At the PBE level, Cs₂Ge₂Br₃I₃ (Pmmm, orthorhombic) (at p = 1.5 GPa) shows a lattice parameter a of 5.462 Å, a unit-cell parameter b of 5.752 Å, a lattice constant c of 11.78 Å, a ρ_calc of 4.629 g/cc and a mean nearest-neighbour (NN) spacing of 3.039 Å.
At the PBE level, rock-salt ScN (Fm-3m) (+3% biaxial strain in the (111) plane) shows a lattice parameter a of 4.591 Å, a ρ_calc of 4.053 g/cc, a mean nearest-neighbour (NN) spacing of 2.295 Å, a smallest first-neighbour distance of nitrogen of 2.295 Å, a longest N–X distance (X = first-shell neighbor) of 2.295 Å and a lattice strain Δd/d0 of the (111) planes of -1.241 %. As measured, unstrained ScN (Fm-3m) has a = 4.5 Å (diffraction). As measured, unstrained ScN (cubic, Fm-3m) has a density of 4.21 g/cm³ (theoretical density).
At the PBE+U level, SrCr₂P₂O₁₀ (Fddd, orthorhombic) shows a lattice parameter a of 7.317 Å, a unit-cell parameter b of 11.84 Å and a lattice constant c of 16.11 Å.
At the PBEsol level, a two-dimensional crystal of MoS₂ shows a lattice parameter a of 3.138 Å, a mean nearest-neighbour (NN) spacing of 2.390 Å and a thickness d from the bottommost to the topmost atom of 3.116 Å.